Computed values

formula & symmetry & functional & volume [Å³/atom] & experiment \\
\hline
Cd$_2$Mn$_3$O$_8$ & C2/m & DFT-PBEsol & 11.1 & volume = 11.22 Å³/atom (diffraction) \\
Cs2SiSe4 & C2/m & DFT-PBEsol & 34.7 & volume = 35.12 Å³/atom (298 K, diffraction) \\